cubic Li3Bi, +1.2% biaxial strain in the (001) plane | DFT-PBEsol | harmonic mean of the directional hole effective masses: 0.172 m_e | energy difference ΔE with respect to the unstrained lattice: 0.435 meV atom⁻¹ | avg. in-plane stress (+ = tension): 0.445 GPa
cubic C (#227) | WC | Hill-averaged shear modulus G_H: 510.1 GPa | Hill Young's modulus E_H: 1096 GPa | C11: 1021 GPa | C12: 133.1 GPa | C44: 559.9 GPa [measured: shear modulus = 534.3 GPa (diamond, Brillouin scattering), Young's modulus = 1000 GPa (diamond, 298 K), C11 = 1040 GPa (diamond, single crystal, 298 K), C12 = 125 GPa (diamond, 300 K), C44 = 576 GPa (diamond, single crystal, 298 K, adiabatic)]
c-Si | GFN1-xTB (tight binding) | volume per atom: 22 Å3/atom [measured: volume = 20.02 Å³/atom (298 K, diffraction)]
rhombohedral ScGaO3 (#155) | DFT-PBEsol | m_e*: 0.44 m_e